Computed values

compound & symmetry & case & experimental value & theory & remark & result \\
\hline
monoclinic La$_4$SbAs$_2$Te & P2/m, No. 10 & neutral Sb vacancy (V$_{\mathrm{Sb}}$), 32-atom supercell & - & r²SCAN+D3(BJ) & - & DOS within ~0.4 eV of E$_F$ 0.425 states/eV per atom \\
orthorhombic Pd$_8$InGa$_2$ & Immm, No. 71 & (001) slab, slab thickness = 12.1 Å & - & HSE06 hybrid DFT & - & work function Φ 4.76 eV \\
Y4RuCu3 & P4/mmm & (110) surface, 4.8 Å film & - & DFT-LDA & - & calculated band gap E$_g$ 0.00 eV \\
trigonal RhNiP & P31m, No. 157 & substitutional As on the P site (As$_{\mathrm{P}}$) (3-fold site), 1/9 substitution & - & r²SCAN+SOC & - & DOS within ~0.4 eV of E$_F$ 0.424 states/eV per atom \\
orthorhombic KAgCO$_3$ (potassium silver carbonate) & Ibca, No. 73 & substitutional Ga on the C site (Ga$_{\mathrm{C}}$), 1/4 substitution & - & GGA-PBEsol & - & calculated maximum bandgap in the neighbourhood of the Fermi energy 2.297 eV; calculated HOMO-LUMO gap 0.000 eV \\
monoclinic In$_2$B$_2$PAs$_3$ & Cm, No. 8 & neutral As-on-B antisite (As$_{\mathrm{B}}$) (site 1 of 2), 32-atom supercell & - & vdW-DF3-opt1 & - & calculated HOMO-LUMO gap 0.016 eV \\
cubic RbVN$_2$ & Fd$\bar{3}$m, No. 227 & substitutional As on the N site (As$_{\mathrm{N}}$), 1/16 substitution & - & AM05 & doubtful: it includes the strain energy of another functional's geometry & ΔE$_{sub}$ 1.79 eV \\
trigonal WTi$_2$C$_2$Si & P3m1, No. 156 & neutral Si-on-W antisite (Si$_{\mathrm{W}}$) (3-fold site), 48-atom host supercell, chemical potentials taken from the elemental phases & - & HSE06 hybrid DFT & doubtful: it includes the strain energy of another functional's geometry & E$_{form}$ 1.61 eV \\
rhombohedral RbSbTe$_2$ & R3m, No. 160 & (11$\bar{2}$0) slab, slab thickness = 6.7 Å & - & HSE06 hybrid DFT & - & calculated band gap E$_g$ 1.23 eV \\
tetragonal Rh$_2$CoSb & - & - & ordered moment 1.95 μB (single crystal, for Co, 25 K, XMCD sum rules) & r2SCAN meta-GGA & - & DOS within ~0.2 eV of E$_F$ 0.307 states/eV per atom; avg. Fermi velocity v$_F$ 6.421 10⁵ m/s; spin polarisation near the Fermi level 4.37 %; largest local magnetic moment (spin contribution) 1.973 μB \\
kotulskite (palladium monotelluride) & P6$_3$/mmc, No. 194 & substitutional Li on the Pd site (Li$_{\mathrm{Pd}}$), 1/16 substitution & - & HSE06 hybrid DFT & - & DOS within ~0.4 eV of E$_F$ 0.409 states/eV per atom \\
tetragonal BaMgAu$_2$Ga & I$\bar{4}$m2, No. 119 & (100) slab, slab thickness = 6.6 Å & - & HSE06 hybrid DFT & doubtful & DOS within ~0.2 eV of E$_F$ 0.343 states/eV per atom \\
trirutile zinc tantalate & - & substitutional Mn on the Ta site (Mn$_{\mathrm{Ta}}$), 1/8 substitution & - & r2SCAN meta-GGA & - & a-axis length 4.716 Å; length of lattice vector c 9.154 Å; average nearest-neighbor distance at the 6-coordinate dopant site 1.915 Å; per-atom volume change ΔV/V$_0$ -1.857 % \\
EuHgPb & P63mc & (10-10) surface, 12.9 Å film & - & HSEsol & - & calculated band gap E$_g$ 0.00 eV \\
tetragonal YRh$_4$B$_4$ & P4$_2$/nmc, No. 137 & substitutional C on the B site (C$_{\mathrm{B}}$), 1/16 substitution & - & GGA-PBEsol & - & DOS within ~0.4 eV of E$_F$ 0.400 states/eV per atom \\
Sr$_2$Ni$_3$ & - & film, in (110) orientation,, ~9 Å thick, outermost Sr replaced by Ba & - & GGA-PBEsol & - & calculated band gap E$_g$ 0.00 eV \\
tetragonal RhCo$_2$Ni$_2$Al$_5$ & P4/mmm, No. 123 & (110) slab, slab thickness = 8.1 Å & - & GGA-PBEsol & - & DOS within ~0.2 eV of E$_F$ 0.557 states/eV per atom; spin polarisation near the Fermi level -4.96 %; largest local magnetic moment (spin contribution) 0.409 μB \\
tetragonal TaRhCu$_2$ & I$\bar{4}$m2, No. 119 & neutral Cu vacancy (V$_{\mathrm{Cu}}$) (site 2 of 2), 36-atom supercell & - & r2SCAN meta-GGA & - & average outward displacement of the defect's nearest neighbors -0.019 Å; greatest distance moved by any host atom 0.086 Å \\
hexagonal CaAuAs & P$\bar{6}$m2, No. 187 & (11$\bar{2}$0) slab, slab thickness = 10.8 Å & - & HSE12s & - & calculated band gap E$_g$ 0.00 eV \\
tetragonal Bi$_2$O$_2$Se (bismuth oxyselenide) & I4/mmm, No. 139 & - & - & HSE03+SOC & - & calculated band gap E$_g$ 0.74 eV \\
monoclinic Fe$_5$O$_8$ & C2/m, No. 12 & - & - & HSE06 hybrid DFT & doubtful & calculated band gap E$_g$ 1.26 eV \\
Pd7Cu2 & C2/m & - & - & r2SCAN meta-GGA & - & Debye temperature from elastic constants 293.1 K \\
Ni2GeSi & Pmc21 & (010) surface, 11.3 Å film & - & DFT-LDA & doubtful: it includes the strain energy of another functional's geometry & surface energy per unit area 2.51 J m-2 \\
cubic Ca$_2$SiGeO$_6$ & Fm$\bar{3}$m, No. 225 & - & - & rigid-ion Morse (force field) & doubtful: the cell and its end members may not have kept one structure & mixing energy relative to CaSiO$_3$ and CaGeO$_3$ in the Pm$\bar{3}$m structure 1.750 meV per atom \\